Computed values

| formula | symmetry | system | method | average volume per atom [Å^3/atom] | measured |
|---|---|---|---|---|---|
| Sc2ZnAl | P4/mmm | +2% biaxial strain in the (110) plane | r²SCAN+D3(BJ) | 19 | - |
| TiNi₄Al₅ | No. 123 | - | GGA-PBEsol | 13 | - |
| A15 niobium-germanium | No. 223 | under uniaxial strain of +1.5% in the [110] direction | SevenNet-l3i5 (machine-learned potential) | 17 | unstrained Nb3Ge (Pm-3n): volume 17.25 Å³/atom (diffraction) |
| Al₂SnSe | No. 122 | (110)-plane biaxial strain: +3% | r²SCAN | 28 | - |
| KIF₂ | No. 194 | (101̄0)-plane biaxial strain: +3% | HSE06 | 28 | - |
| NbGe2 | I4/mmm | - | LDA | 16 | - |
| ordered Mg₀.₅Hg₀.₅S | No. 166 | - | r²SCAN | 24 | - |
| Hg7Cu | Fmmm | - | r²SCAN | 23 | - |
| SrPd2In | P63/mmc | -0.5% uniaxial strain along [11-20] | HSEsol | 23 | - |
| RbTlO | No. 160 | - | MACE-MPA-0 (machine-learned potential) | 25 | - |
| D022 TaAl3 | I4/mmm | - | PET-OMAD-S (machine-learned potential) | 16 | volume 15.75 Å³/atom (293 K, diffraction) |
| Ga₂Se₂Te | No. 109 | (100)-plane biaxial strain: +1.5% | LDA | 28 | unstrained Ga2Se2Te (I41md): volume 28.26 Å³/atom (diffraction) |